Compound; Symmetry; Theory; Volume [Å³/atom]; measured
AsSeI; P21/c, monoclinic; r²SCAN+rVV10; 30; volume 30.09 Å³/atom (diffraction)
NaLuMgSe3; R3m, rhombohedral; r²SCAN+rVV10; 25; -
AgSn3SbTe5; Cm, monoclinic; r²SCAN+rVV10; 30; -
monoclinic FeNbO4; P2/c, monoclinic; DFT-PBE; 11; volume 10.82 Å³/atom (diffraction)